Within GGA-PBE, PdCoOS [R3m] is found to have a ⟨vF⟩ of 3.046 10⁵ m/s.

ScBiAl2O6 [P4/mmm] (on the lattice of LuBiAl2O6) was studied in r²SCAN, where its average electron effective mass equals 0.64 m_e.

Within GGA-PBE, ZrSi6C4Ge3 [R3m] (remark: doubtful) is found to have an electronic DOS in a window of about ±0.4 eV centered on the Fermi energy of 0.286 states/eV per atom.

Within revPBE+D3(BJ), rhombohedral aluminum carbide (uniaxially strained by +1.2% along [1-100]) is found to have a computed minimum direct energy gap of 2.162 eV.

alpha-titanium [P63/mmc] (+5.4% shear deformation between [0001] and [1-100]) was studied in GGA-PBE, where its minimum optical phonon frequency ω_min at the Γ point (imaginary modes negative) equals 124.9 cm^-1.

Within rigid-ion Morse (force field), ordered Mg0.5Zn0.5O [R3m] (-0.8% biaxial strain parallel to (0001)) is found to have a strain energy of 1.127 meV/atom and an avg. in-plane stress (+ = tension) of -1.917 GPa.

Within PET-OMAD-S (machine-learned potential), NbMoN2 [P-3m1] (+1% biaxial strain parallel to (11-20)) is found to have a V/N of 10.3 Å³ per atom.

Within GGA-PBEsol, GaBP2 [R3m] is found to have a C33 of 281.8 GPa, a C44 of 73.26 GPa, a ν (Hill average) of 0.209, an empirically estimated Vickers hardness of 12.14 GPa, a vL (polycrystal) of 7.600 km/s and an isotropic aggregate VS of 4.609 km/s.

Within GGA-PBEsol, a sheet of GeS (on the lattice of GeSe) is found to have an ionization energy of 5.16 eV.

dhcp cobalt [P63/mmc] was studied in EAM (force field) (remark: without LO-TO splitting), where its highest phonon wavenumber at q = 0 (without LO–TO splitting) equals 318 cm^-1.

2H-GaCuO2 [P63/mmc] was studied in GGA-PBE (remark: without LO-TO splitting), where its highest phonon wavenumber at q = 0 (without LO–TO splitting) equals 717 cm^-1. Measurements on GaCuO2 (rhombohedral delafossite, R-3m) find a highest zone-centre phonon of 729 cm⁻¹ (Raman spectroscopy).

Within GGA-PBEsol, ordered Ge2.5Si0.5N4 [I-4] (-2.4% biaxial strain parallel to (001)) is found to have a V/N of 10.8 Å³ per atom.

Within GGA-PBE, MnFe2Ge [R-3m] (+1.5% biaxial strain parallel to (0001)) (remark: doubtful) is found to have a magnetization M of 0.00 Bohr magnetons per atom. Experimentally, unstrained MnFe2Ge (hexagonal DO19, P63/mmc) has a saturation moment per atom of 1.255 μB (5 K, vibrating sample magnetometry).

Within HSEsol, ordered GaP0.6As0.4 [R3m] is found to have a computed minimum direct energy gap of 1.659 eV. In experiments on GaP0.6As0.4 (alloy, F-43m), the smallest direct gap is 2.16 eV (polycrystal, 1e+17 carriers per cm³, 300 K, electroreflectance).

FeSi-type ruthenium monosilicide [P213] (-0.75% biaxial strain parallel to (110)) was studied in RPBE, where its V/N equals 13.3 Å³ per atom.

Within GGA-PBE, CuGaSSe [Cc] (+1.5% biaxial strain in the (001) plane, other dimensions held) is found to have a mean nearest-neighbor separation of 2.366 Å, a minimum first-shell distance around S of 2.316 Å and a longest S–X distance (X = first-shell neighbor) of 2.368 Å.